| crystal | symmetry | case | theory | remark | result | expt. |
|---|---|---|---|---|---|---|
| GaYMgO4 | I4mm, No. 107 | - | DFT-PBE | doubtful | c 11.72 Å | - |
| Zr5Al2C3 | R-3m | +3% uniaxial strain along [11-20] | DFT-r2SCAN | - | c 51.45 Å; D_calc 5.378 g/cm3; average nearest-neighbor distance 2.434 Å; minimum distance from Zr to its nearest neighbors 2.247 Å; longest Zr–neighbour distance in the first coordination sphere 2.418 Å; mean ε_trans -0.596 % | - |
| Ni6FeMn | P4/mmm, No. 123 | ε_biax = +1.5% in the (100) plane | DFT-PBEsol | - | c 7.108 Å; D_calc 8.854 g/cm3; average nearest-neighbor distance 2.457 Å; minimum distance from Fe to its nearest neighbors 2.451 Å; longest Fe–neighbour distance in the first coordination sphere 2.494 Å; ε⊥ (normal to the (100) plane) -1.707 % | - |
| Bi2Sb2Se3Te3 | R3m, No. 160 | +2% [11-20] uniaxial strain | PBE+D3(BJ) | - | c 57.80 Å; D_calc 7.103 g/cm3; average nearest-neighbor distance 2.980 Å; minimum distance from Sb to its nearest neighbors 2.979 Å; longest Sb–neighbour distance in the first coordination sphere 3.030 Å; mean ε_trans -0.674 % | - |
| RhHf2 | I4/mcm, No. 140 | ε_biax = -1% in the (100) plane | DFT-r2SCAN | - | c 5.606 Å; D_calc 13.24 g/cm3; average nearest-neighbor distance 2.751 Å; minimum distance from Rh to its nearest neighbors 2.751 Å; longest Rh–neighbour distance in the first coordination sphere 2.803 Å; ε⊥ (normal to the (100) plane) 1.472 % | - |
| CaMgO2 | R-3m, No. 166 | ε_biax = +2% in the (11-20) plane | DFT-PBEsol | - | c 15.94 Å; D_calc 3.404 g/cm3; average nearest-neighbor distance 2.225 Å; minimum distance from O to its nearest neighbors 2.185 Å; longest O–neighbour distance in the first coordination sphere 2.355 Å; ε⊥ (normal to the (11-20) plane) -1.160 % | - |
| Zn2Mg5O7 | R-3m, No. 166 | +3% [11-20] uniaxial strain | DFT-PBEsol | - | c 50.90 Å; D_calc 4.496 g/cm3; average nearest-neighbor distance 2.086 Å; minimum distance from Mg to its nearest neighbors 2.080 Å; longest Mg–neighbour distance in the first coordination sphere 2.144 Å; mean ε_trans -0.644 % | - |
| Nb3Zr2C2N3 | R3m, No. 160 | ε_biax = +2% in the (11-20) plane | DFT-r2SCAN | - | c 39.77 Å; D_calc 7.387 g/cm3; average nearest-neighbor distance 2.242 Å; minimum distance from Nb to its nearest neighbors 2.201 Å; longest Nb–neighbour distance in the first coordination sphere 2.380 Å; ε⊥ (normal to the (11-20) plane) -1.210 % | - |
| Hf2Zr3O10 | R-3m | +1.5% biaxial strain in the (11-20) plane | DFT-PBE | - | c 44.83 Å; D_calc 7.790 g/cm3; average nearest-neighbor distance 2.205 Å; minimum distance from O to its nearest neighbors 2.199 Å; longest O–neighbour distance in the first coordination sphere 2.261 Å; ε⊥ (normal to the (11-20) plane) -1.327 % | - |
| Ga6P5As | P-4m2, No. 115 | -0.5% [100] uniaxial strain | DFT-PBEsol | - | c 16.44 Å; D_calc 4.391 g/cm3; average nearest-neighbor distance 2.361 Å; minimum distance from As to its nearest neighbors 2.417 Å; longest As–neighbour distance in the first coordination sphere 2.420 Å; mean ε_trans 0.108 % | - |
| MnVAs | P4/nmm, No. 129 | ε_biax = +1.5% in the (100) plane | DFT-PBEsol | - | c 6.453 Å | unstrained MnVAs (P4/nmm): a = 3.722, c = 6.483 Å (diffraction) |
| zircon (ZrSiO4) | - | ε_biax = +3% in the (100) plane | DFT-PBE | - | c 6.206 Å; D_calc 4.339 g/cm3; average nearest-neighbor distance 1.736 Å; minimum distance from Si to its nearest neighbors 1.656 Å; longest Si–neighbour distance in the first coordination sphere 1.662 Å; ε⊥ (normal to the (100) plane) -1.584 % | unstrained ZrSiO4 (zircon, I41/amd): a = 6.604, c = 6.006 Å (natural, annealed 1 h at 1100 C in borate flux, X-ray powder diffraction), density 4.65 g/cm³ (specific gravity) |
| ordered Sc0.5Ga0.5N | R-3m, No. 166 | -1.5% [11-20] uniaxial strain | DFT-PBEsol | - | c 14.81 Å; D_calc 5.785 g/cm3; average nearest-neighbor distance 2.140 Å; minimum distance from Ga to its nearest neighbors 2.123 Å; longest Ga–neighbour distance in the first coordination sphere 2.191 Å; mean ε_trans 0.456 % | - |
| Zn6K2O7 | P42/mnm, No. 136 | ε_biax = +0.75% in the (100) plane | DFT-r2SCAN | - | c 3.351 Å; D_calc 4.898 g/cm3; average nearest-neighbor distance 2.044 Å; minimum distance from O to its nearest neighbors 1.869 Å; longest O–neighbour distance in the first coordination sphere 2.077 Å; ε⊥ (normal to the (100) plane) -0.555 % | - |
| MgZn2O3 | P3m1 | -4.5% biaxial strain in the (10-10) plane | DFT-PBE | - | c 15.04 Å; D_calc 4.771 g/cm3; average nearest-neighbor distance 1.972 Å; minimum distance from Zn to its nearest neighbors 1.974 Å; longest Zn–neighbour distance in the first coordination sphere 2.007 Å; ε⊥ (normal to the (10-10) plane) 4.770 % | - |
| Pt6Ge2Si | P-6, No. 174 | ε_biax = -1.6% in the (11-20) plane | DFT-r2SCAN | - | c 3.526 Å; D_calc 16.34 g/cm3; average nearest-neighbor distance 2.454 Å; minimum distance from Pt to its nearest neighbors 2.375 Å; longest Pt–neighbour distance in the first coordination sphere 2.996 Å; ε⊥ (normal to the (11-20) plane) 3.068 % | - |
| Ir3NdB2 | P6/mmm, No. 191 | -2.4% [11-20] uniaxial strain | DFT-PBEsol | doubtful: the cell may not be fully relaxed | c 2.974 Å; D_calc 15.56 g/cm3; average nearest-neighbor distance 2.316 Å; minimum distance from B to its nearest neighbors 2.182 Å; longest B–neighbour distance in the first coordination sphere 2.191 Å; mean ε_trans 0.893 % | - |
| MgFe2O4 | I41/amd | -2.4% uniaxial strain along [100] | DFT-PBEsol | - | c 8.718 Å; D_calc 4.475 g/cm3; average nearest-neighbor distance 1.982 Å; minimum distance from O to its nearest neighbors 1.973 Å; longest O–neighbour distance in the first coordination sphere 2.067 Å; mean ε_trans 0.699 % | unstrained MgFe2O4 (cubic, Fd-3m): density 4.52 g/cm³ |
| Sc4C2Ge | R3m, No. 160 | - | rev-vdW-DF2 | doubtful | c 33.46 Å | - |
| Chevrel-phase Mo6LiSe8 | R-3, No. 148 | +3% [1-100] uniaxial strain | DFT-PBEsol | - | c 11.28 Å; D_calc 6.768 g/cm3; average nearest-neighbor distance 2.523 Å; mean ε_trans -0.986 % | - |
| NbHfPb2O6 | P4/mmm, No. 123 | ε_biax = +0.75% in the (100) plane | DFT-PBEsol | - | c 8.207 Å; D_calc 9.500 g/cm3; average nearest-neighbor distance 2.199 Å; minimum distance from Hf to its nearest neighbors 2.028 Å; longest Hf–neighbour distance in the first coordination sphere 2.090 Å; ε⊥ (normal to the (100) plane) -0.449 % | - |
| ordered W0.5Mo0.5N | P-3m1, No. 164 | ε_biax = +2% in the (10-10) plane | DFT-PBEsol | - | c 5.810 Å; D_calc 12.60 g/cm3; average nearest-neighbor distance 2.183 Å; minimum distance from Mo to its nearest neighbors 2.189 Å; longest Mo–neighbour distance in the first coordination sphere 2.200 Å; ε⊥ (normal to the (10-10) plane) -1.442 % | - |
| ordered Si0.5Ge0.5 | P-6m2, No. 187 | ε_biax = +2.4% in the (10-10) plane | DFT-PBE | - | c 13.37 Å; D_calc 3.653 g/cm3; average nearest-neighbor distance 2.437 Å; minimum distance from Si to its nearest neighbors 2.410 Å; longest Si–neighbour distance in the first coordination sphere 2.489 Å; ε⊥ (normal to the (10-10) plane) -1.127 % | - |
| defect chalcopyrite CdGa2Se4 | I-4 | -1% biaxial strain in the (110) plane | DFT-r2SCAN | - | c 10.71 Å; D_calc 5.227 g/cm3; average nearest-neighbor distance 2.449 Å; minimum distance from Cd to its nearest neighbors 2.649 Å; longest Cd–neighbour distance in the first coordination sphere 2.657 Å; ε⊥ (normal to the (110) plane) 0.691 % | unstrained CdGa2Se4 (defect chalcopyrite, I-4): a = 5.743, c = 10.73 Å (298 K), density 5.32 g/cm³ |
| Ti2ZrBa3O9 | P4/mmm, No. 123 | ε_biax = -3% in the (100) plane | DFT-PBEsol | - | c 11.71 Å; D_calc 6.467 g/cm3; average nearest-neighbor distance 2.114 Å; minimum distance from Ba to its nearest neighbors 2.728 Å; longest Ba–neighbour distance in the first coordination sphere 2.916 Å; ε⊥ (normal to the (100) plane) 2.011 % | - |
| ordered Cd0.25Zn0.75O | I-42m, No. 121 | - | DFT-r2SCAN | doubtful | c 9.293 Å | - |
| PbAlIn2Sr2 | P3m1, No. 156 | +2.4% [1-100] uniaxial strain | DFT-PBE | doubtful | c 8.414 Å | - |
| Ga2CoFe | Pmc21, No. 26 | - | DFT-PBE | doubtful | c 4.957 Å | - |
| Al2GaInO6 | R3, No. 146 | +3% [1-100] uniaxial strain | DFT-PBE | - | c 13.66 Å; D_calc 5.423 g/cm3; average nearest-neighbor distance 1.928 Å; minimum distance from O to its nearest neighbors 1.873 Å; longest O–neighbour distance in the first coordination sphere 2.250 Å; mean ε_trans -0.829 % | - |
| CoCuSr2O6 | P4/mmm, No. 123 | -1% [100] uniaxial strain | DFT-PBEsol | - | c 7.630 Å; D_calc 5.947 g/cm3; average nearest-neighbor distance 2.027 Å; minimum distance from Cu to its nearest neighbors 1.887 Å; longest Cu–neighbour distance in the first coordination sphere 1.984 Å; mean ε_trans 0.304 % | - |
| NbTa2N3 | P-6, No. 174 | ε_biax = -2% in the (10-10) plane | DFT-PBEsol | - | c 2.837 Å; D_calc 12.56 g/cm3; average nearest-neighbor distance 2.057 Å; minimum distance from Nb to its nearest neighbors 2.131 Å; longest Nb–neighbour distance in the first coordination sphere 2.150 Å; ε⊥ (normal to the (10-10) plane) 1.509 % | - |
| InZnAg6 | P4/mmm, No. 123 | -2.4% [100] uniaxial strain | DFT-PBE | - | c 8.407 Å; D_calc 9.543 g/cm3; average nearest-neighbor distance 2.879 Å; minimum distance from In to its nearest neighbors 2.927 Å; longest In–neighbour distance in the first coordination sphere 3.026 Å; mean ε_trans 1.119 % | - |